EuSrHfZrO6 (F-43m), at 6 GPa / DFT-PBE / unit-cell parameter a 8.210 angstrom / density 7.266 g/cm^3 / average nearest-neighbour interatomic distance 2.217 angstrom / minimum first-shell coordination distance d_min of Zr 2.061 angstrom / longest Zr–neighbour distance in the first coordination sphere 2.061 angstrom / ΔV/V_0 -3.420 %
GeSnSe4, sheet, +0.8% biaxial strain in its plane / DFT (LDA) / conduction band minimum below the vacuum level 5.74 eV
SrHfC3N6 (R3) / DFT-PBEsol (remark: doubtful) / effective mass of electrons 1.74 m_e
wurtzite ZnTe / DFT (LDA) (remark: without LO-TO splitting) / ω_max(Γ) 192 cm-1; vs experiment: ZnTe (zinc blende, F-43m): highest zone-centre phonon = 177 cm⁻¹ (single crystal, 300 K, off-resonance Raman)
IrRh (P4/mmm) / DFT-PBE / volume per atom 14.3 Å³ per atom
GaTa (Cmmm), uniaxial strain ε = +3% along [010] / DFT-PBE / unit-cell parameter a 3.510 angstrom / b-axis lattice constant 4.554 angstrom / c 4.247 angstrom / density 12.26 g/cm^3 / average nearest-neighbour interatomic distance 2.755 angstrom / minimum first-shell coordination distance d_min of Ga 2.755 angstrom
Al2PAs (R3m) / SevenNet-l3i5 (machine-learned potential) / energy per atom referenced to the P-4m2 atomic arrangement 1.445 meV atom⁻¹
GaS, two-dimensional (2D) nanosheet / DFT-PBEsol / IP 6.27 eV
BaNi2GeAs (C2/m), uniaxial strain ε = +2% along [010] / DFT-PBEsol / unit-cell parameter a 11.89 angstrom / b-axis lattice constant 4.231 angstrom / c 8.482 angstrom / density 6.775 g/cm^3 / average nearest-neighbour interatomic distance 2.504 angstrom / minimum first-shell coordination distance d_min of Ba 3.243 angstrom
Ta3W2C5 (C2/m) / PET-OMat-S (machine-learned potential) / E_form -0.28 eV atom⁻¹
Nb3MoO8 (Cmmm), under biaxial strain of -1% in the (100) plane / SevenNet-0 (machine-learned potential) / ΔE vs. the undeformed cell 3.158 meV atom⁻¹ / average of the two in-plane principal stresses (tension taken as positive) -4.176 GPa
GeSi2 (Cm), uniaxial strain ε = +0.75% along [001] / DFT-PBE / effective mass of electrons 0.29 m_e
ordered Ge0.5Si0.5O2 (C2), under biaxial strain of +3% in the (001) plane / rigid-ion Morse (force field) (remark: doubtful) / average of the two in-plane principal stresses (tension taken as positive) 3.603 GPa
InGa2Sb3 (P3m1) / DFT-PBEsol / unit-cell parameter a 4.424 angstrom / c 10.84 angstrom / density 5.601 g/cm^3 / average nearest-neighbour interatomic distance 2.674 angstrom
PdTaNbS6, sheet, +1% biaxial strain in its plane / PW91 / electron work function 5.54 eV
MnN (I-4m2) / DFT-r2SCAN / magnetization M 0.00 μ_B/atom